Computed values

compound, symmetry, case, method, cell volume per atom [Å³ per atom], measured
Ta2O5, "Pmmn, #59", under biaxial strain of +1.5% in the (001) plane, PBEsol, 14.1, unstrained Ta2O5 (Pmmm): volume = 12.73 Å³/atom (diffraction)
ZrAl2BaO6, "P4/mmm, #123", -, PW91, 10.8, -